Task: estimate the DFT (r2SCAN) result for NbW5IrPt [Pmm2].
Answer: energy of formation -0.1 eV per atom

Task: estimate the PBE+U result for BaGd2Se4 [Pnma].
Answer: net moment 0.0 μB per atom

In the lab, ZrO2 (P21/c) shows a density of 5.7 g/cm³ (monoclinic) and a = 5.147, b = 5.205, c = 5.319 Å (powder XRD, on the paper's own axes).
Q: What does DFT-PBE give for monoclinic ZrO2 [P21/c]?
A: The density is 5.675 g/cm³, the mean distance to the nearest neighbour is 2.094 Å, the lattice constant a is 5.190 Å, the lattice constant b is 5.242 Å, the lattice constant c is 5.378 Å and the β of the conventional cell is 99.68 °.

Q: What does DFT (r2SCAN) give for hexagonal ordered Mg₀.₅Zn₀.₅O [P6̄m2] (-1.5% biaxial strain in the (10-10) plane, other dimensions held)?
A: The energy relative to the unstrained cell is 5.400 meV/atom and the mean in-plane stress, positive in tension is -5.154 GPa.

Q: What does SevenNet-0+D3(BJ) (machine-learned potential) give for orthorhombic Pt₃Se₈Ta₂ [Pbam]?
A: The volume is 21 Å³ per atom.

Task: estimate the WC result for rhombohedral AuSbSeTe [R3m].
Answer: density of states within about 0.2 eV of the Fermi level 0.340 states/eV per atom and mean Fermi velocity 8.760 10⁵ m/s

Q: What does DFT-PBEsol give for HgTiO3 [R-3c] (+2% uniaxial strain along [1-100], other dimensions held)?
A: The mean distance to the nearest neighbour is 2.035 Å, the shortest distance from O to its first shell of neighbours is 1.977 Å and the longest distance from O to its first shell of neighbours is 2.000 Å.

Q: What does PET-MAD-S 1.6 (machine-learned potential) give for In3AlP2As2 [R3m] (-1.5% uniaxial strain along [1-100])?
A: The volume is 25 Å³ per atom.

Q: What does DFT (r2SCAN) give for wurtzite SiGe [P63mc] (remark: doubtful: it includes the strain energy of another functional's geometry)?
A: The energy of formation is 0.0 eV per atom.

Q: What does MACE-MPA-0 (machine-learned potential) give for orthorhombic O₆Pb₂SnTi [Amm2] (remark: without LO-TO splitting)?
A: The top optical phonon is 735 cm⁻¹.

Task: estimate the DFT-PBEsol result for orthorhombic ordered Sn₀.₁Ge₀.₉ [Imm2] (at 4 GPa).
Answer: density of states within about 0.2 eV of the Fermi level 0.020 states/eV per atom

Q: What does DFT-PBE give for tetragonal AsCoMn [P4/nmm] (+2% biaxial strain in the (001) plane) (remark: doubtful)?
A: The density of states within about 0.2 eV of the Fermi level is 0.374 states/eV per atom and the spin polarisation near the Fermi level is -13.32 %.

Q: What does DFT-PBEsol give for monoclinic GeN₈Si₄Ti [Pm]?
A: The lowest optical phonon at the zone centre (negative if imaginary) is 123.5 cm⁻¹.

Q: What does optB88-vdW give for Nb3MoSi8 [P2/m]?
A: The energy of formation is -0.3 eV per atom.

When unstrained FeNi3 (Pm-3m) is measured, the volume is 11.14 Å³/atom (diffraction).
Q: What does PET-OMat-S (machine-learned potential) give for awaruite (FeNi₃) (-3% biaxial strain in the (001) plane)?
A: The volume is 11 Å³ per atom.

Task: estimate the DFT-PBEsol result for SnSiO4 [C2].
Answer: calculated band gap 2.6 eV

Task: estimate the hybrid DFT (HSE06) result for a 2D sheet of SSeV (-0.5% biaxial strain in its plane) (remark: doubtful).
Answer: electron affinity 5.6 eV

Task: estimate the PBE+D3 result for InGaS2 [P-6m2].
Answer: mean electron mass 0.16 electron masses

Task: estimate the DFT-PBEsol result for monoclinic ordered In₀.₇₅Sc₀.₂₅N [Pm].
Answer: elastic Debye temperature 384.3 K

Task: estimate the rev-vdW-DF2 result for monoclinic ordered PbS₀.₂₅Se₀.₅Te₀.₂₅ [Pm].
Answer: volume 30 Å³ per atom

Q: What does DFT-PBE give for monoclinic S₄Tl₂ZnZr [C2/m] (+2% biaxial strain in the (001) plane)?
A: The mean electron mass is 0.59 electron masses.

In experiments on LaCrO3 (Pnma), the ordered moment is 2.49 μB (powder, for Cr, neutron diffraction).
Q: What does r²SCAN+rVV10 give for LaCrO3 [Pnma] (spins alternating (010) planes)?
A: The largest spin moment on one atom is 2.370 μB.

In experiments on unstrained MnNiSb (F-43m), the volume is 17.23 Å³/atom (diffraction).
Q: What does CHGNet 0.3.0 (machine-learned potential) give for half-Heusler MnNiSb (-1.2% uniaxial strain along [001])?
A: The volume is 17 Å³ per atom.

Task: estimate the PET-OMat-S+D3(BJ) (machine-learned potential) result for BiSb3Se2Te4 [R3m].
Answer: bulk modulus 34 GPa

Task: estimate the HSE06@PBE result for cubic CMg₃Te [Pm3̄m] (+1.2% biaxial strain in the (001) plane).
Answer: calculated smallest direct gap 1.365 eV

Q: What does DFT-PBEsol give for rhombohedral sodium thioantimonate(III) [R3c] (at 6 GPa)?
A: The volume is 19 Å³ per atom.

Q: What does DFT-PBE give for hexagonal lanthanum(III) chloride [P6₃/m] (-1.6% biaxial strain in the (0001) plane)?
A: The energy relative to the unstrained cell is 1.980 meV/atom and the mean in-plane stress, positive in tension is -0.637 GPa.

Q: What does PET-OMat-S (machine-learned potential) give for trigonal Cd₅HgS₆ [P3m1]?
A: The volume is 26 Å³ per atom.

Q: What does DFT (LDA) give for wurtzite aluminium phosphide [P6₃mc]?
A: The volume is 20 Å³ per atom.

Task: estimate the DFT-PBE result for cubic CPt₄ [Pm3̄m] (on the lattice of Ir4C).
Answer: density of states at the Fermi level 0.982 states/eV per atom

Q: What does DFT-PBEsol give for tetragonal AgCoLaSi₂ [I4̄m2]?
A: The volume is 17 Å³ per atom.

Q: What does DFT-PBEsol give for monoclinic HfN₄Si₂ [P2₁/m]?
A: The mean distance from the Hf site to its 4 nearest neighbours is 2.033 Å.